Calculated properties

MACE-MPA-0 (machine-learned potential) predicts that ZrTi3TaN5 (space group I4mm) has a Voigt–Reuss–Hill shear modulus of 121.2 GPa, a polycrystalline Young's modulus (Hill) of 315.5 GPa, an elastic tensor component C11 of 448.9 GPa, an elastic tensor component C12 of 240.0 GPa, an elastic tensor component C13 of 151.8 GPa and an elastic tensor component C33 of 411.9 GPa.
AM05 gives WNbC (space group #156) an average DOS within approximately ±0.2 eV of the Fermi level of 0.353 states/eV per atom and an avg. Fermi velocity vF of 6.421 10⁵ m/s.
HSE06 predicts that CaAgAs (space group #194) has a computed electronic band gap of 0.43 eV.
PBE+D3 predicts that hexagonal GaP (biaxial ε∥ = +0.75%, (0001) plane) has an energy relative to the unstrained structure of 1.397 meV per atom and a mean in-plane stress σ∥ (positive = tensile) of 1.409 GPa.
r²SCAN predicts that B6N5P (space group #8) has a computed electronic band gap of 1.65 eV.
PBEsol predicts that FeZnO2 (space group #12) (remark: not the ground state) has a largest local spin magnetic moment μ_spin of 3.487 μ_B.
PBE+U gives KLiCoO2 (space group #12) an a-axis length of 10.91 Å, a unit-cell edge length b of 3.375 Å, a c-axis lattice parameter of 8.315 Å and a ∠(a, c) of the conventional cell of 120.3 °.
HSE06@PBE gives BaPbZr2O6 (space group #25) a computed electronic band gap of 4.83 eV.
PBEsol predicts that shandite-type Pd3Pb2Se2 has an average DOS within approximately ±0.2 eV of the Fermi level of 0.442 states/eV per atom.
LDA gives Na2H2OSe (space group #6) an a-axis length of 3.671 Å, a unit-cell edge length b of 4.018 Å, a c-axis lattice parameter of 5.997 Å, a ρ of 2.725 g/cm^3, a mean NN distance of 1.573 Å and a ∠(a, c) of the conventional cell of 99.98 °.
SevenNet-l3i5 (machine-learned potential) predicts that TaVN2 (space group Pmm2) has a lowest zone-center optical phonon frequency (negative if imaginary) of -77.93 cm⁻¹.
PBE predicts that Y3ScCu4 (space group #229) (+1% (111) biaxial strain, out-of-plane dimension fixed) has an average DOS within approximately ±0.2 eV of the Fermi level of 0.670 states/eV per atom, an energy relative to the unstrained structure of 2.162 meV per atom and a mean in-plane stress σ∥ (positive = tensile) of 1.653 GPa.
PBE gives HfTiSiGe (space group #25) (at 6 GPa) a volume of 16.1 Å^3/atom.
LDA gives SbTaBr8 (space group #10) (remark: doubtful: it includes the strain energy of another functional's geometry) a formation energy from the elements of -1.02 eV atom⁻¹.
PBEsol gives In2GaTe2Se (space group #156) (biaxial ε∥ = -3%, (0001) plane) a volume of 25.5 Å^3/atom.
r²SCAN+D3(BJ) gives Mo3WS8 (space group #44) (biaxial ε∥ = -2%, (010) plane) a longest S–neighbour distance in the first coordination sphere of 2.393 Å and a relative change in the (010) interplanar spacing of 0.783 %.
PBE predicts that Nb (at 16 GPa) has an a-axis length of 3.219 Å, a ρ of 9.252 g/cm^3, a mean NN distance of 2.788 Å, a shortest bond length from Nb to its first coordination sphere of 2.788 Å, a longest Nb–neighbour distance in the first coordination sphere of 2.788 Å and a volume strain εV of -7.670 %. In experiments on Nb (Im-3m) at ambient pressure, the density is 8.6 g/cm³ (fibre). In experiments on Nb (body-centred cubic, Im-3m) at ambient pressure, a = 3.3 Å (300 K, X-ray diffraction).
MACE-MPA-0 (machine-learned potential) predicts that Y2InGaS6 (space group #187) has an elastic tensor component C44 of 29.80 GPa, a Poisson's ratio νH in the Hill approximation of 0.390, a polycrystalline longitudinal sound velocity of 4.817 km/s, an aggregate shear-wave velocity VS of 2.047 km/s and a θD from elastic constants of 238.6 K.
LDA predicts that ZnTe (biaxial ε∥ = -3%, (110) plane) has a computed electronic band gap of 1.36 eV. In the lab, unstrained ZnTe (F-43m) shows a band gap of 2.26 eV.
PBE+SOC gives WSiC2 (space group #156) (remark: doubtful: it includes the strain energy of another functional's geometry) a formation energy from the elements of 0.22 eV atom⁻¹.
PBEsol predicts that Fe2Ge (space group P63/mmc) has an a-axis length of 4.054 Å, a c-axis lattice parameter of 4.910 Å, a ρ of 8.759 g/cm^3 and a mean NN distance of 2.379 Å. Measurements on it find a = 4.04 Å (NiAs type).
MACE-MPA-0 (machine-learned potential) predicts that PdAuSn8 (space group C222) (-1.5% uniaxial strain along [010]) has an energy relative to the unstrained structure of 0.761 meV per atom and a σ (uniaxial, tension positive) of -0.639 GPa.
r²SCAN0 predicts that Cd2STe (space group #156) has a computed min. direct gap of 1.870 eV.
PBEsol predicts that Al2TeSe (space group #123) (at the lattice parameters of In2TeSe) (remark: doubtful) has an average DOS within approximately ±0.2 eV of the Fermi level of 0.527 states/eV per atom and an avg. Fermi velocity vF of 6.935 10⁵ m/s.